DFT results

* TiO2 (space group Im-3m): PBE calculated smallest direct gap 3.31 eV [measured: TiO2 (anatase, I41/amd): smallest direct gap 3.98 eV (experiment quoted from earlier work)]
* TlBeF4 (space group P-3): r2SCAN ΔH_f -2.7 eV atom⁻¹
* Cs2SnI6 (space group Fm-3m): HSE06 calculated electronic band gap 0.8 eV
* Zr3MoO9 (space group P-3): r2SCAN+rVV10 magnetization M 0.0 Bohr magnetons per atom
* YAlF6 (space group Fm-3m): HSE06 calculated electronic band gap 9.6 eV
* LaAuSn (space group P-62m), NSP calculation: r2SCAN B_0 75 GPa
* rock-salt CaO (space group Fm-3m): r2SCAN D_calc 3.38 g/cc [measured: density 3.32 g/cm³ (theoretical density)]
* Rb4VO3Br2 (space group Cmcm): r2SCAN+U (remark: the magnetic order is undecided) site magnetic moment (max.) 0.73 Bohr magnetons, magnetisation μ_0M 0.04 T, energy advantage of parallel spin alignment over the best alternative arrangement 0.0 meV per magnetic atom
* CaAl2O4 (space group Cmcm): HSE06 calculated smallest direct gap 6.27 eV
* K2CoMnF6 (space group Fm-3m): r2SCAN magnetization M 0.2 Bohr magnetons per atom
* Y2RuZn3 (space group P6_3/mmc): r2SCAN magnetization M 0.0 Bohr magnetons per atom
* ScPd2Ga (space group Fm-3m): PBE D_calc 8.33 g/cc, E_coh per atom 4.40 eV atom⁻¹, density of states at the Fermi level 0.51 per eV per atom
* KInSe2 (space group I4/mcm): r2SCAN+rVV10 ΔH_f -1.1 eV atom⁻¹
* LiFeTiO4 (space group Imma): r2SCAN D_calc 3.95 g/cc, E_coh per atom 5.68 eV atom⁻¹
* K3VCl5 (space group P6_3/mcm): r2SCAN+rVV10 ΔH_f -2.1 eV atom⁻¹
* CsFeCdAs2 (space group P4/nmm): r2SCAN magnetization M 0.0 Bohr magnetons per atom
* Cs2Al2Sb2O7 (space group P-3m1): r2SCAN D_calc 4.41 g/cc, decomposition energy ΔE_d (compound minus competing phases) -47 meV atom⁻¹, E_coh per atom 4.90 eV atom⁻¹
* Cs2Pt3Se4 (space group Fmmm): r2SCAN magnetization M 0.0 Bohr magnetons per atom
* LiFeAsO4 (space group Pc): r2SCAN+U (remark: the magnetic order is undecided) site magnetic moment (max.) 3.37 Bohr magnetons, magnetisation μ_0M 0.00 T, energy advantage of parallel spin alignment over the best alternative arrangement -0.5 meV per magnetic atom
* N2H8S2O5 (space group P1), no spin: r2SCAN+D4 atomic volume 10 A^3/atom [measured: N2H8S2O5 (Pnma): volume 9.61 Å³/atom (diffraction)]
* RbCdAs (space group P63/mmc): r2SCAN r2SCAN high-frequency relative permittivity 12.56
* Li2NiGe (space group R-3m): r2SCAN calculated electronic band gap 0.0 eV
* VO2 (space group P-62c): r2SCAN+U D_calc 2.37 g/cc, decomposition energy ΔE_d (compound minus competing phases) 71 meV atom⁻¹ [measured: VO2 (P21/c): density 4.65 g/cm³ (specific gravity)]
* Sr2YN2Cl (space group R-3m): r2SCAN D_calc 4.66 g/cc, decomposition energy ΔE_d (compound minus competing phases) 86 meV atom⁻¹, E_coh per atom 4.78 eV atom⁻¹
* Ca2FeAlO5 (space group P1): r2SCAN atomic volume 12 A^3/atom
* CoFeF6 (space group P2_1): r2SCAN+U D_calc 3.97 g/cc
* Sc2Pt2Al (space group Immm): r2SCAN atomic volume 18 A^3/atom
* IrTeBr (space group Pmmn): optB86b-vdW ΔH_f -0.2 eV atom⁻¹
* NaLuHf2O4F4 (space group I-42m): r2SCAN ΔH_f -3.7 eV atom⁻¹
* LiCoPdF6 (space group P-31c): PBE D_calc 4.61 g/cc, decomposition energy ΔE_d (compound minus competing phases) -4 meV atom⁻¹, E_coh per atom 3.77 eV atom⁻¹
* MnVSe2 (space group P4/mmm): r2SCAN magnetization M 0.0 Bohr magnetons per atom
* Th2Mn3Ge2C2 (space group I4/mmm): r2SCAN ΔH_f -0.4 eV atom⁻¹